When Li (Im-3m) is measured, the shear modulus is 4.3 GPa (bcc), the Young's modulus is 11.7 GPa (bcc), the Poisson's ratio is 0.359 (bcc), the C11 is 13.5 GPa (bcc, 298 K) and the C12 is 11.44 GPa (bcc, single crystal, 298 K). Within revPBE, body-centered cubic Li is found to have an isotropic shear modulus of 4.52 GPa, an E_iso of 12.1 GPa, an isotropic Poisson's ratio of 0.344, a second-order elastic constant C11 of 14.2 GPa, a second-order elastic constant C12 of 12.4 GPa and a second-order elastic constant C13 of 12.4 GPa.
Measurements on Y2S3 (P21/m) find a formation enthalpy of -1180 kJ/mol (298 K). delta-Y2S3 (P21/m) was studied in HSE06+D3, where its formation energy per atom equals -2.43 eV/atom.
In experiments on BaEr2ZnO5 (Pnma), the volume is 13.72 Å³/atom (diffraction). BaEr2ZnO5 (Pnma) was studied in PBE+D3, where its atomic volume equals 13.5 Å³ per atom.
orthorhombic MoI2 (Cmce, orthorhombic) was studied in HSE06, corrected for spin-orbit coupling (remark: it relaxed far from the starting structure), where its theoretical band gap equals 2.46 eV.
Measurements on PbBr2 (Pnma) find a formation enthalpy of -278.7 kJ/mol (orthorhombic, 298 K). cotunnite-type PbBr2 (Pnma) was studied in HSEsol, where its formation energy per atom equals -0.98 eV/atom.
marcasite-type OsP2 was studied in r²SCAN0, where its theoretical direct band gap equals 2.70 eV.
When Tl2O (R-3m) is measured, a = 3.516, c = 37.84 Å (anti-CdI2 polytype, rhombohedral). Within MS2, rhombohedral Tl2O (R-3m, rhombohedral) is found to have a cell length a of 3.504 angstrom and a c-axis lattice parameter of 37.853 angstrom.
Within revTPSS, monoclinic GaBr3 (P21/c, monoclinic) (remark: it relaxed far from the starting structure) is found to have a cell length a of 10.064 angstrom, a b-axis length of 6.897 angstrom, a c-axis lattice parameter of 12.991 angstrom and a crystallographic angle β of 109.00 degrees.